Computed values

At the LAK level, CdPbGeO4 in Pmc2_1, orthorhombic (-0.8% biaxial strain parallel to (100)) shows a DOS near EF (about ±0.4 eV) of 0.100 states/eV per atom. Measurements on LaRhAs (I41md) find a volume of 21.84 Å³/atom (diffraction). At the TM level, LaRhAs in P6_3/mmc, hexagonal shows a mean atomic volume of 21 Å³ per atom.